monoclinic BaNCOCl [P2₁/m, monoclinic] by SevenNet-l3i5 (machine-learned potential) -> ΔE_f -1.62 eV per atom
orthorhombic Ga₅AlP₆ [C222, orthorhombic] by r2SCAN -> longest Ga bond length in the first coordination shell 2.364 angstrom
γ-gallium selenide [R3m, rhombohedral] by PBE0@PBE (remark: doubtful: the step to a band edge, which was taken from another method's bands, may not hold here) -> calculated direct gap E_g,dir 1.947 eV [lab value: band gap 2.1 eV (Photoluminescence)]
orthorhombic ordered ReS₁.₅Te₀.₅ [Imm2, orthorhombic] by PET-OMat-S (machine-learned potential) (remark: doubtful: it includes the strain energy of another functional's geometry) -> ΔE_f -0.19 eV per atom
PtAs2 [C2/c] by LDA -> Debye temperature Θ_D from the average sound velocity 291.6 K [lab value: PtAs2 (Pa-3): Debye temperature 325 K (approximate)]
monoclinic SiGeN₂O [P2₁, monoclinic], +2% biaxial strain in (100), no Poisson relaxation by PBEsol -> mean NN distance 1.708 angstrom, smallest first-neighbour distance of nitrogen 1.744 angstrom, longest N bond length in the first coordination shell 1.847 angstrom
tetragonal ordered PbSe₀.₂₅S₀.₂₅Te₀.₅ [P4/mmm, tetragonal], +3% shear deformation between [001] and [110] by r2SCAN -> elastic strain energy 1.500 meV/atom, σ_shear 0.504 GPa
3R-silver cobalt oxide by LAK -> calculated band gap 0.77 eV
NbReSSe3 [P3m1] by r2SCAN -> density of states within about 0.2 eV of the Fermi energy 0.520 states/eV per atom, largest single-site spin moment (m_max) 0.600 μ_B
Ca2TiMnO6 [P4/mmm] by revPBE (remark: not the ground state; doubtful) -> density of states within about 0.2 eV of the Fermi energy 0.051 states/eV per atom, near-E_F spin polarization 97.87 %
orthorhombic TiW [Cmmm, orthorhombic], [010] axis strained uniaxially by -1.5% by PET-MAD-S 1.6 (machine-learned potential) (remark: without LO-TO splitting) -> maximum zone-center phonon frequency (no LO-TO splitting) 226 1/cm
hexagonal Mo₃TaS₈ [P6̄m2, hexagonal] by PBE (remark: doubtful) -> density of states within about 0.4 eV of the Fermi energy 0.172 states/eV per atom
Zr2AsO [R-3m], at 7.5 GPa by WC -> calculated band gap 0.00 eV
ZrGeO4 [P-4m2], on the lattice of ZrTiO4 by GW (G0W0 from PBE) -> calculated direct gap E_g,dir 1.591 eV
body-centered cubic tin, at 0.5 GPa by MS2 -> density of states within about 0.4 eV of the Fermi energy 0.548 states/eV per atom
cubic tricobalt tetrasulfide [Fd3̄m, cubic], -1% isotropic strain within the (001) plane by PBEsol -> density of states within about 0.4 eV of the Fermi energy 0.597 states/eV per atom, elastic strain energy 1.783 meV/atom, mean in-plane normal stress in the tension-positive convention -2.251 GPa